Calculated properties

With DFT (PBE), we obtain for Fe7Co6Ni in P2/m (+0.5% (001) biaxial strain) a net magnetization of 2.20 μB/atom.

With DFT (PBE), we obtain for CrSb in P63/mmc (on the lattice of TiSb) a net magnetization of 1.51 μB/atom.

Calculations on Fe3Co2 in C2/m (-1% (010) biaxial strain) with DFT (PBE) yield a net magnetization of 2.26 μB/atom.

With r2SCAN meta-GGA, we obtain for SrFeSO2 in P4/mmm a net magnetization of 0.75 μB/atom.

With revTPSS, we obtain for FeSiO3 in C2/c (spins alternating (001) planes) a net magnetization of 0.00 μB/atom.

With DFT (PBE), we obtain for Ba2CaIrO6 in Fm-3m a net magnetization of 0.28 μB/atom.

Calculations on LiMnVF6 in P42nm with DFT-LDA yield a net magnetization of 0.78 μB/atom.

Calculations on L10 FePd in P4/mmm with revPBE yield a net magnetization of 1.66 μB/atom. Measurements on FePd (alloy, Fm-3m) find a saturation moment per atom of 1.685 μB (magnetic induction).

With DFT (PBEsol), we obtain for Co2PtPd in Pmmm (+1.5% biaxial strain in the (001) plane) a net magnetization of 1.10 μB/atom.

With WC, we obtain for MnFe3Pd4 in I4/mmm a net magnetization of 1.77 μB/atom.

With DFT (PBE), we obtain for Co3NiHf4 in Im-3m a net magnetization of 0.30 μB/atom.

Calculations on Mn5FeGa2O12 in Cm with r2SCAN meta-GGA yield a net magnetization of 1.15 μB/atom.

Calculations on WVSeTe3 in P3m1 (-1.2% (0001) biaxial strain) with DFT-LDA yield a net magnetization of 0.11 μB/atom.

Calculations on Fe6Co6PtNi in P4mm (-0.5% biaxial strain in the (100) plane) with DFT (PBE) yield a net magnetization of 2.00 μB/atom.

With r2SCAN meta-GGA, we obtain for Ag6CuCrF12 in R-3 a net magnetization of 0.05 μB/atom.

With rVV10, we obtain for W2PtReS8 in P3m1 a net magnetization of 0.03 μB/atom.

With DFT (PBE), we obtain for HfNbTi2O8 in P-4m2 a net magnetization of 0.08 μB/atom.

Calculations on TiPtSe2Te2 in P-3m1 (at 3 gigapascals) with rev-vdW-DF2 yield a net magnetization of 0.05 μB/atom.

Calculations on a sheet of VS2 with r2SCAN meta-GGA (remark: doubtful) yield a net magnetization of 0.23 μB/atom.

With LAK, we obtain for HfCr in P-6m2 a net magnetization of 1.21 μB/atom.

Calculations on RuCoNi2Al4 in R-3m with DFT (PBE) yield a net magnetization of 0.15 μB/atom.

With PBEsol+U, we obtain for Cd4Mn2S3Se3 in P3m1 a net magnetization of 0.83 μB/atom.

With DFT (PBEsol), we obtain for TaTi2Co6 in C222 a net magnetization of 0.34 μB/atom.

With PBE+U, we obtain for Sr4Mg3FeF16 in Cm a net magnetization of 0.17 μB/atom.

Calculations on TaCoGe in P4/nmm (cell parameters taken from TaPdGe) with DFT (PBE) yield a net magnetization of 0.27 μB/atom.

Calculations on FeNi3 in Cmmm (cell parameters taken from PdNi3) with PW91 yield a net magnetization of 1.22 μB/atom. Experiment gives unstrained Fe0.25Ni0.75 (Pm-3m) a saturation moment per atom of 1.22 μB (single crystal, 300 K, atomically ordered, volume magnetization).

With DFT (PBEsol), we obtain for Mn3Co3Sn2 in P4mm (+1.5% uniaxial strain along [100]) (remark: not the ground state) a net magnetization of 1.35 μB/atom.

With PW91, we obtain for Fe2Co3Pd3 in R-3m (cell parameters taken from Fe2Co3Ni3) a net magnetization of 1.43 μB/atom.

With r2SCAN meta-GGA, we obtain for Be3MnCoZn3 in P-4m2 (+4.5% shear strain between [110] and [001]) a net magnetization of 0.44 μB/atom.

With HSE06 hybrid DFT, we obtain for NaMnO2 in C2/m (cell parameters taken from NaNiO2) a net magnetization of 1.00 μB/atom.

Calculations on Cs2CrCl4 in I4/mmm (under biaxial strain of +2% in the (001) plane, other dimensions fixed) with DFT (PBE) yield a net magnetization of 0.57 μB/atom.

Calculations on SrPbRu2O6 in I-42m (+1% (110) biaxial strain) with r2SCAN+rVV10 yield a net magnetization of 0.40 μB/atom.